DFT results

- Gd3Al2C2N2 (R-3m): r²SCAN formation energy -1.03 eV per atom
- Ta3BeB8 (#42): r²SCAN formation energy -0.51 eV per atom
- NH2S2Cl3 (#1): r2SCAN+D4 formation energy -0.19 eV per atom
- Tl3SbTeSe2 (#8): r2SCAN+rVV10 formation energy -0.35 eV per atom
- Be3B2O3N2 (Cmc21): GGA-PBE formation energy -2.04 eV per atom
- MgHfF6 (#225): r²SCAN formation energy -4.03 eV per atom
- NdMnReO6 (#149): r2SCAN+U formation energy -2.44 eV per atom
- demicheleite-(I) (BiSI) (Pnma): vdW-DF3-opt2 formation energy -0.45 eV per atom [expt.: formation enthalpy -120 kJ/mol (at 298 K, by electromotive force measurements)]
- ScV3O6 (#146): r2SCAN+rVV10 formation energy -2.97 eV per atom
- UMgRh2 (#225): r²SCAN formation energy -0.54 eV per atom
- Ta4Zn3 (P6/mmm): r²SCAN formation energy -0.13 eV per atom
- sodium europium molybdate (#12): r²SCAN formation energy -2.41 eV per atom
- Li3SbSe4 (#215): HSE formation energy -0.83 eV per atom
- barium hexafluorohafnate (#51): r2SCAN+rVV10 formation energy -4.12 eV per atom
- Th2SiTe2 (#164): r2SCAN+rVV10 formation energy -1.03 eV per atom
- BaRuOsO6 (#188): r²SCAN formation energy -1.68 eV per atom
- silver tungsten sulfide (#121): r2SCAN+rVV10 formation energy -0.34 eV per atom
- PbO (P63/m): r2SCAN+rVV10 formation energy -1.16 eV per atom [expt.: PbO (litharge (red), P4/nmm): formation enthalpy -219 kJ/mol (298.15 K)]
- Ba2CO4 (#62): r²SCAN formation energy -2.49 eV per atom
- ThRu3C (Pm-3m), no spin: r²SCAN formation energy -0.30 eV per atom
- KAgO (#194): r²SCAN formation energy -0.59 eV per atom
- Fe4O5(OH)3 (#6): r2SCAN+U formation energy -1.42 eV per atom
- CaSiP2 (#122): r2SCAN+rVV10 formation energy -0.80 eV per atom
- Tl2MnCrCl6 (#14): r2SCAN+U formation energy -1.37 eV per atom
- tetragonal spinel copper(II) ferrite: r²SCAN formation energy -1.31 eV per atom [expt.: CuFe2O4 (phase not stated): formation enthalpy -230.69 kcal/mol, or -1.4291 eV/atom (single crystal, 298 K)]
- BaNiSb2O6 (#146): r2SCAN+U formation energy -1.84 eV per atom
- K2BiBr6 (#14): r2SCAN+rVV10 formation energy -1.22 eV per atom
- TiGeSiO6 (#1): HSE formation energy -2.58 eV per atom
- LaGdI6 (#146): r²SCAN formation energy -1.69 eV per atom
- LaCBr (C2/m): r²SCAN formation energy -1.32 eV per atom
- NdIrAsH (P4/nmm): r²SCAN formation energy -0.87 eV per atom
- Ti7Pt2B10 (Cmmm): GGA-PBE formation energy -1.00 eV per atom